When Ti3GeO8 (space group Cm) is calculated with HSEsol, the computed smallest direct gap is 4.190 eV.
We ran rev-vdW-DF2 on Ge2VSbTe5 (space group P3m1) (biaxially strained by +1.6% in the (0001) plane, cell otherwise fixed) and found that its mean distance to the nearest neighbour is 2.900 Å, its shortest distance from Te to its first shell of neighbours is 2.778 Å and its longest distance from Te to its first shell of neighbours is 3.115 Å.
When vacancy-ordered double perovskite Cs2SnCl6 (space group Fm-3m) is calculated with DFT-PBE, the volume is 34.1 Å³ per atom. In experiments on Cs2SnCl6 (Fm-3m), the volume is 30.97 Å³/atom (diffraction).
When ordered Hf0.5Ti0.5Si2 (space group Amm2) is calculated with DFT (LDA) (remark: doubtful: it includes the strain energy of another functional's geometry), the formation energy is -0.66 eV per atom.
When Ga3ScAl2N6 (space group P31m) is calculated with SCAN, the mean electron effective mass is 0.24 electron masses.
We ran MACE-MPA-0 (machine-learned potential) on LaYAl2O6 (space group R32) (-0.8% isotropic strain within the (0001) plane) and found that its volume is 10.7 Å³ per atom.
When CuNiS2 (space group P-6m2) is calculated with DFT-PBE, the density is 4.715 g/cm³, the mean distance to the nearest neighbour is 2.178 Å, the lattice constant a is 3.724 Å, the lattice constant c is 16.39 Å and the mean distance from the Ni site to its first shell of neighbours is 2.233 Å.
We ran DFT (r2SCAN) on Na3As-type Na3Sb (under 4 GPa pressure) and found that its computed band gap is 1.42 eV. Experiment gives Na3Sb (α, P63/mmc) at ambient pressure a band gap of 1.1 eV.
When NbW3S4Se4 (space group Pm) (-0.75% uniaxial deformation along [010]) is calculated with r2SCAN+D3(BJ), the volume is 19.5 Å³ per atom.
When Pb3GeSn2 (space group P3m1) is calculated with DFT-PBE, the density of states within about 0.2 eV of the Fermi level is 0.212 states/eV per atom.
We ran DFT (r2SCAN) on PtHgIn (space group P3m1) (-3.6% isotropic strain within the (0001) plane) and found that its volume is 21.9 Å³ per atom.
When ordered WS0.5Se1.5 (space group P-3m1) is calculated with PET-OMat-S+D3(BJ) (machine-learned potential), the volume is 19.4 Å³ per atom.